First-principles data

- trigonal Ti2NiCN2 (#156): GGA-PBEsol density of states within about 0.2 eV of the Fermi level 0.507 states/eV per atom
- TaPtTe4 (P2/m): PBE+D3(BJ) density of states within about 0.2 eV of the Fermi level 0.607 states/eV per atom
- rhombohedral Sn2PbSi (#160), in the Sn2GeSi lattice: RPBE density of states within about 0.2 eV of the Fermi level 0.089 states/eV per atom
- monoclinic K3Bi2 (#15): GGA-PBEsol density of states within about 0.2 eV of the Fermi level 0.748 states/eV per atom
- hexagonal Pt2Si (#194), at 3 GPa: GGA-PBEsol density of states within about 0.2 eV of the Fermi level 0.414 states/eV per atom
- SbVN2Cl2, free-standing 2D crystal, in-plane εxx = εyy = -0.8%: GGA-PBEsol density of states within about 0.2 eV of the Fermi level 0.386 states/eV per atom, energy relative to the unstrained cell 1.196 meV/atom, mean in-plane stress, positive in tension -1.020 N/m
- tetragonal Pt2Cu (#140): LDA (VWN) density of states within about 0.2 eV of the Fermi level 1.071 states/eV per atom
- beta-Ti3Au (#223): DFT-LDA density of states within about 0.2 eV of the Fermi level 0.913 states/eV per atom
- TiPt3Si3Ge (Pm): GGA-PBEsol density of states within about 0.2 eV of the Fermi level 0.556 states/eV per atom
- hexagonal CdNi2Si (#194): vdW-DF-cx density of states within about 0.2 eV of the Fermi level 0.485 states/eV per atom
- WSbF (P-6m2), at 1 GPa: MS2 density of states within about 0.2 eV of the Fermi level 1.008 states/eV per atom
- L12 Ag3Au (Pm-3m): GGA-PBEsol density of states within about 0.2 eV of the Fermi level 0.276 states/eV per atom
- monoclinic ordered Hf0.5Zr0.25Ti0.25Si (#6): GGA-PBEsol density of states within about 0.2 eV of the Fermi level 0.267 states/eV per atom
- tetragonal Ni (#139): r²SCAN density of states within about 0.2 eV of the Fermi level 1.033 states/eV per atom, mean Fermi velocity 4.142 10⁵ m/s, spin polarisation near the Fermi level -72.04 %, largest spin moment on one atom 0.652 μB [experiment: Ni (Fm-3m): ordered moment = 0.62 μB (for Ni, neutron scattering)]
- hexagonal TaWO4 (#187): optB86b-vdW density of states within about 0.2 eV of the Fermi level 0.502 states/eV per atom
- TiSnS3Se, free-standing 2D crystal, in-plane εxx = εyy = +3%: DFT-LDA density of states within about 0.2 eV of the Fermi level 0.198 states/eV per atom, energy relative to the unstrained cell 15.09 meV/atom, mean in-plane stress, positive in tension 2.174 N/m